Calculated properties

- GaAl (space group P4/nmm): r2SCAN meta-GGA volume 17 Å³ per atom
- Ru₃Zn₂ (space group P3̄m1, No. 164): r2SCAN meta-GGA volume 14 Å³ per atom
- Pb₆BiCuTi₁₆O₄₀ (space group P1, No. 1): r2SCANh volume 14 Å³ per atom
- LaInPb6 (space group Fm-3m): r2SCAN meta-GGA volume 30 Å³ per atom
- Zn(OH)2 (space group P212121): r2SCAN+rVV10 volume 10 Å³ per atom [expt.: volume 10.65 Å³/atom (5 K, diffraction)]
- HfIn₁₄Sb₁₅ (space group I4̄, No. 82): r2SCAN+rVV10 volume 35 Å³ per atom
- Ti3O3N2 (space group Cmc21): HSE06 hybrid DFT volume 11 Å³ per atom
- AlF₃ (aluminium fluoride) (space group P1̄, No. 2): r2SCAN meta-GGA volume 11 Å³ per atom [expt.: AlF3 (R-3c): volume 10.92 Å³/atom (diffraction)]
- Pb₃Ta₂SeS₃ (space group R3m, No. 160): vdW-DF3-opt2 volume 23 Å³ per atom
- La₆Rh₅ (space group Pnnm, No. 58): r2SCAN meta-GGA volume 27 Å³ per atom
- GeS2 (space group Ibam): HSE06+D3 volume 25 Å³ per atom [expt.: GeS2 (I-42d): volume 22.88 Å³/atom (diffraction)]
- NaBa₈Al₁₂SbO₂₄ (space group Pm3̄m, No. 221): r2SCAN meta-GGA volume 20 Å³ per atom